[HSE06@PBE] calcite-type InBO3, ε_biax = -1.5% in the (0001) plane, all other strains zero: calculated minimum vertical band gap = 5.501 eV
[GGA-PBE] ordered Nb0.5Ta0.5Si2 in F222, #22: density of states N(E) averaged over approximately EF ± 0.2 eV = 0.308 states/eV per atom
[rev-vdW-DF2] alpha-SnSe in Pnma, +2.4% biaxial strain in the (100) plane, other dimensions held: directionally averaged hole effective mass (harmonic mean) = 0.323 m_0, E(ε) − E(0) = 7.795 meV atom⁻¹, average in-plane stress (σxx + σyy)/2 (tensile > 0) = 1.814 GPa [observed: unstrained SnSe (orthorhombic, Pnma): hole mass 0.15 m_e (density-of-states)]
[GGA-PBEsol] Ni3Pt in Pm-3m, on the lattice of Ni3Fe (remark: doubtful): magnetization M = 0.4 Bohr magnetons per atom [observed: unstrained Ni3Pt (Cu3Au type (L1_2), ordered, Pm-3m): saturation moment per atom 0.38 μB (annealed, ordered; extrapolated to 0 K)]
[GGA-PBEsol] Bi2O2Te in I4/mmm: ρ = 9.627 g/cm³, average nearest-neighbor distance = 2.552 Å, lattice parameter a = 3.973 Å, c = 12.62 Å, mean distance between the tellurium site and the 20 closest atoms = 3.647 Å [observed: a = 3.98, c = 12.7 Å (tetragonal layered)]
[GGA-PBE] OsMn3Si3 in Pnma, #62: magnetization M = 1.1 Bohr magnetons per atom
[HSE] SiO2 in P6222, +3% biaxial strain in the (11-20) plane, other dimensions held: calculated bandgap energy = 7.2 eV [observed: unstrained SiO2 (hexagonal, P3121): band gap 8.9 eV (direct)]
[GGA-PBE] SnPbAu4P4 in Amm2, #38, pressurized to 4 GPa: mean atomic volume = 20 Å³ per atom